Compound & Symmetry & System & Theory & Remark & Result & experimental value \\
\hline
trigonal Cd$_{3}$ZnSe$_{4}$ (11-20) & P3m1 & 8.4 Å thin film & LDA & - & electron affinity χ 4.32 eV & - \\
cubic HfFe$_{2}$ & Fd-3m & - & LDA & - & electronic density of states near the Fermi level (within about 0.4 eV) 1.115 states/eV per atom; DOS spin polarization near E$_{F}$ -11.90 %; largest local spin magnetic moment μ$_{spin}$ 1.414 μ_B & - \\
orthorhombic LuAgSe$_{2}$ (001) & P2$_{1}$2$_{1}$2$_{1}$ & 6.7 Å thin film & r²SCAN & - & surface formation energy 0.47 J/m2 & - \\
orthorhombic WMo$_{2}$Si$_{6}$ & Immm & - & PBEsol & - & calculated energy band gap 0.00 eV & - \\
gamma-TiCu (101) & P4/nmm & 11.1 Å thin film & PBE & - & average nearest-neighbor distance 2.583 angstrom; height difference between the highest and lowest nuclei in the film 10.09 angstrom; shortest interatomic distance 2.491 angstrom & - \\
NbN & - & (10-10) film, about 10 Å thick & HSE06 & doubtful: this k-mesh is coarse for a metal & workfunction 3.55 eV & - \\
monoclinic In$_{3}$Al$_{2}$GaN$_{6}$ & Cm & neutral Al vacancy (V$_{\mathrm{Al}}$), calculated in a cell of 36 atoms & HSE06 & doubtful & calculated widest band gap in the vicinity of the Fermi level 0.311 eV & - \\
trigonal TiO$_{2}$ & P3$_{2}$21 & - & r²SCAN & doubtful: it includes the strain energy of another functional's geometry & enthalpy of formation -3.19 eV per atom & TiO2 (P42/mnm): formation enthalpy -943.9 kJ/mol (298 K, CODATA review of thermochemical data) \\
trigonal Cd$_{2}$MgSeTe$_{2}$ (11-20) & P3m1 & 4.5 Å thin film & PBEsol & - & ionization potential 5.75 eV & - \\
orthorhombic Ti$_{2}$Nb$_{2}$CoRu$_{3}$ & Fmmm & - & PBEsol & - & enthalpy of formation -0.39 eV per atom & - \\
hexagonal Pt$_{6}$Ta$_{2}$Si & P-6 & - & r²SCAN & - & calculated energy band gap 0.00 eV & - \\
monoclinic YCI & C2/m & two-dimensional (2D) nanosheet, 2 monolayers & PBE+D3(BJ) & - & cleavage energy E$_{cl}$ 0.29 J/m2 & - \\
orthorhombic TaNbN$_{2}$ (100) & Imm2 & 5.9 Å thin film & PBEsol & - & workfunction 4.26 eV & - \\
L12 TiZn$_{3}$ & - & - & PBEsol & - & a 3.854 angstrom; mass density 7.077 g/cm³; average nearest-neighbor distance 2.725 angstrom; shortest interatomic distance 2.725 angstrom & a = 3.94 Å (L1_2) \\
tetragonal K$_{2}$PdCl$_{4}$ & P4/mmm & - & HSE06@PBE & - & calculated HOMO-LUMO energy gap ΔE$_{HL}$ 3.117 eV & - \\
rhombohedral Sb$_{2}$Te$_{3}$ & R-3m & two-dimensional (2D) nanosheet, layer number N = 1 & HSE06 & - & calculated energy band gap 1.06 eV & bulk Sb2Te3 (rhombohedral tetradymite-type, R-3m): band gap 0.26 eV (4.2 K, tunnelling spectroscopy) \\
ZnPTe3 & C2/m & sheet, 2 layers & HSE06 & - & calculated minimum vertical band gap 1.015 eV & - \\
tetragonal CoFe$_{3}$ (110) & P4/mmm & 4.0 Å thin film & MACE-MPA-0 (machine-learned potential) & - & surface formation energy 2.28 J/m2 & - \\
M'-YTaO$_{4}$ & - & neutral Ta vacancy (V$_{\mathrm{Ta}}$), 24-atom supercell, elemental reference states & vdW-DF-C09 & doubtful: it includes the strain energy of another functional's geometry & formation energy E$_{f}$ 17.63 eV & - \\
cubic IrAl$_{3}$ (111) & Pm-3m & 6.7 Å thin film & r²SCAN & - & workfunction 4.53 eV & - \\
zinc-blende InP (110) & - & 12.5 Å thin film & HSE06@PBE & - & calculated energy band gap 1.78 eV & bulk InP (zincblende, F-43m): band gap 1.42 eV \\
monoclinic W$_{3}$MoS$_{6}$Se$_{2}$ & Cm & two-dimensional (2D) nanosheet, 2 monolayers & HSE03 & - & calculated minimum vertical band gap 1.825 eV & - \\
tetragonal Hf$_{4}$TiN$_{5}$ & I4/mmm & Nb substitutional on Hf (Nb$_{\mathrm{Hf}}$) (site 2 of 2), 1-in-20 replacement & LDA & doubtful: it includes the strain energy of another functional's geometry & energy of substitution 1.45 eV & - \\
cubic Si$_{3}$Ge$_{5}$ & P-43m & - & LDA & - & frequency of the highest optical mode at Γ in the computed cell 405.5 cm⁻¹; enthalpy of mixing ΔH$_{mix}$ with respect to pure Fd-3m silicon and Fd-3m germanium 8.060 meV atom⁻¹ & - \\
orthorhombic IrGe & Pnma & - & r²SCAN & - & electronic density of states near the Fermi level (within about 0.2 eV) 0.510 states/eV per atom & - \\
trigonal YLuO$_{3}$ (11-20) & P-3m1 & 7.2 Å thin film & PBE & - & calculated minimum vertical band gap 2.753 eV & - \\
trigonal Fe$_{2}$Ni (10-10) & P-3m1 & 3.5 Å thin film & PBEsol & - & electronic density of states near the Fermi level (within about 0.2 eV) 1.238 states/eV per atom; DOS spin polarization near E$_{F}$ -72.36 %; largest local spin magnetic moment μ$_{spin}$ 2.871 μ_B & - \\
SnSi3 & P-3m1 & B substituting for Si (next to 4 Si), 1 in 24 & WC & doubtful: it includes the strain energy of another functional's geometry & energy of substitution 0.77 eV & - \\
trigonal WMoSe$_{2}$Te$_{2}$ & P3m1 & neutral antisite Te on the Se sublattice (Te$_{\mathrm{Se}}$) (next to 3 Mo), 24-atom supercell, elemental reference states & LDA & doubtful: it includes the strain energy of another functional's geometry & formation energy E$_{f}$ 0.63 eV & - \\
corundum-type In$_{2}$O$_{3}$ (0001) & R-3c & 4.9 Å thin film & r²SCAN & - & ionization potential 5.69 eV & In2O3 (Ia-3): ionisation energy 8.15 eV \\
triclinic HfNF (001) & P-1 & 10.6 Å thin film & PBE & - & average nearest-neighbor distance 2.055 angstrom; height difference between the highest and lowest nuclei in the film 10.06 angstrom; shortest interatomic distance 1.953 angstrom & - \\
hexagonal WTiSe$_{2}$Te$_{2}$ & P-6m2 & I substitutional on Te (I$_{\mathrm{Te}}$), 1-in-8 replacement & rev-vdW-DF2 & - & electronic density of states near the Fermi level (within about 0.4 eV) 0.286 states/eV per atom & - \\